formula & symmetry & case & theory & remark & result & observed \\
\hline
GdNi9As5 & P63/mmc & - & PBE+U & - & lattice constant a 6.729 Å; lattice parameter c 11.04 Å & - \\
HfNCl & - & sheet & revPBE & - & calculated band-gap energy 2.40 eV & - \\
TiNbO4 & I-4m2 & +0.8% uniaxial strain along [110] & PBEsol & - & total magnetic moment per atom 0.09 μ_B/atom & - \\
ZrGeO$_{4}$ (zirconium germanate) & I$\bar{4}$m2 & at p = 6 GPa & PBEsol & - & softest optical mode frequency at q = 0 (negative if unstable) 163.9 cm^-1 & - \\
PbSnI$_{6}$ & R3 & - & PBEsol+D3 & - & m$_{h}$* (harmonic average over directions) 1.083 m0 & - \\
Zr3HfO8 & P-4m2 & - & mBJ & - & calculated band-gap energy 5.17 eV & - \\
ScNb$_{3}$Al$_{12}$ & P4mm & - & MACE-MPA-0 (machine-learned potential) & - & arithmetic mean of the Voigt and Reuss shear moduli 72.10 GPa; Hill-averaged Young's modulus 181.7 GPa; C11 197.9 GPa; C12 112.4 GPa; C13 82.08 GPa; C33 190.8 GPa & - \\
NaTi$_{6}$Cr$_{2}$O$_{13}$ & R$\bar{3}$ & - & PBE+U & - & mean atomic volume 11.2 A^3/atom & - \\
CdHgAsI & R3m & (11$\bar{2}$0) plane strained biaxially by +0.75% & PBEsol & - & mean atomic volume 33.8 A^3/atom & - \\
MgCdSn$_{2}$O$_{6}$ & R3 & +5.4% [11$\bar{2}$0]/[0001] shear strain & PBE & doubtful & m$_{h}$* (harmonic average over directions) 2.426 m0 & - \\
Pb$_{2}$Se$_{2}$VO$_{8}$Cl & P2$_{1}$ & - & LDA & - & m$_{e}$* 2.02 m0 & - \\
Sr$_{2}$HfZrO$_{6}$ & Amm2 & - & rVV10 & - & m$_{e}$* 0.59 m0 & - \\
SrSi$_{6}$N$_{8}$ & Imm2 & -1.5% strain applied along the [001] axis & r²SCAN & - & mean atomic volume 11.6 A^3/atom & unstrained SrSi6N8 (Imm2): volume 11.64 Å³/atom (diffraction) \\
MoNi & P4/mmm & - & WC & - & calculated band-gap energy 0.00 eV & - \\
ZrHf2Nb2N5 & Imm2 & - & PET-OMat-S (machine-learned potential) & - & formation energy -1.47 eV atom⁻¹ & - \\
h-boron nitride & - & [1$\bar{1}$00] axis strained by +1.6%, remaining dimensions unchanged & r²SCAN & doubtful & m$_{h}$* (harmonic average over directions) 1.022 m0 & - \\
Ga$_{3}$PAs$_{2}$ & Imm2 & - & GFN1-xTB (tight binding) & - & mean atomic volume 23.4 A^3/atom & - \\
Hf$_{3}$V$_{2}$N$_{5}$ & R$\bar{3}$m & - & MACE-MPA-0 (machine-learned potential) & - & C44 118.1 GPa; VRH Poisson's ratio 0.294; longitudinal acoustic velocity (polycrystalline average) 5.955 km/s; polycrystalline shear wave velocity 3.215 km/s; Θ$_{D}$ (elastic) 486.8 K & - \\
BaHfTi2O7 & Imma & - & PBEsol & - & m$_{e}$* 1.01 m0 & - \\
Nb$_{4}$C$_{3}$Hf & P6$_{3}$/mmc & (0001) plane strained biaxially by +3% & PBEsol & - & mean atomic volume 13.9 A^3/atom & - \\
TiZrGe & Cmcm & - & PBEsol & - & formation energy -0.68 eV atom⁻¹ & - \\
Li$_{4}$YSbO$_{6}$ & C2 & - & PBEsol & - & calculated band-gap energy 3.58 eV & - \\
SnSSe & Cc & +0.8% strain applied along the [010] axis & PBE0 & - & calculated minimum vertical band gap 3.231 eV & - \\
Fe3Ni3Si2 & Pmmm & -2% biaxial strain in the (100) plane & MACE-MPA-0 (machine-learned potential) & - & mean atomic volume 11.1 A^3/atom & - \\